Calculated properties

compound	symmetry	system	observed	functional	volume [Å³ per atom]
Ag	Fm-3m	+1.5% biaxial strain in the (111) plane	unstrained Ag (Fm-3m): volume = 17.05 Å³/atom (293 K, diffraction)	LAK	19.7
Cu₂CaSiO₄	No. 121	-	-	DFT-PBEsol	11.6
ordered Hf₀.₅Zr₁.₅Ge₀.₅Si₀.₅	No. 5	-	-	rev-vdW-DF2	19.5
SnCaBa	No. 62	-	-	DFT-HSE06	38.4
CdPdPt	No. 12	-	-	DFT-r2SCAN	16.3
wurtzite MgTe	No. 186	at 3 GPa	MgTe (P63mc) at ambient pressure: volume = 32.42 Å³/atom (diffraction)	PET-MAD-S 1.6+D3(BJ) (machine-learned potential)	30.8
ZnPt₄La	No. 187	-	-	r2SCAN+SOC	18.4
SnGaZn	No. 69	-	-	DFT-r2SCAN	20.5
Al4BSb5	R3m	-	-	DFT-HSE06	27.1
ZnCu₂GeSe₂STe	No. 1	-	-	DFT-PBEsol	21.7
InZnTi₄P₂	No. 187	-	-	SOGGA	16.7
Ru₃LaSr₂O₉	No. 164	-	-	SOGGA	12.0
ordered CdSe₀.₆Te₀.₄	No. 160	-	-	N12	30.9
Y4ZnGa3	P4/mmm	-	-	DFT-PBEsol	21.9
Cd₄CaSe₄Te	No. 8	-	-	SevenNet-l3i5 (machine-learned potential)	25.5
AlCdSiN₃	No. 4	-	-	DFT-PBEsol	11.3
AgPdZrMg	No. 216	-	-	r2SCAN+SOC	18.1
ordered Rb₀.₇₅K₀.₂₅I	No. 65	-1% biaxial strain in the (001) plane	-	SCAN+rVV10	46.8
LiAgCdSiSe3Te	P1	-	-	DFT-r2SCAN	26.2
InSb-I	-	at 2 GPa	InSb (F-43m) at ambient pressure: volume = 33.98 Å³/atom (diffraction)	PET-OMAD-S+D3(BJ) (machine-learned potential)	32.1
Mo₂Si	No. 164	-	-	DFT (LDA)	14.2
ordered Sc₀.₄In₀.₂Al₀.₄N	No. 166	at 8 GPa	-	PET-OMAD-S (machine-learned potential)	9.9
Mg2PbSnS4	Pmm2	-	-	MACE-MPA-0 (machine-learned potential)	22.2
InAgAu	No. 216	-	-	DFT-PBEsol	21.5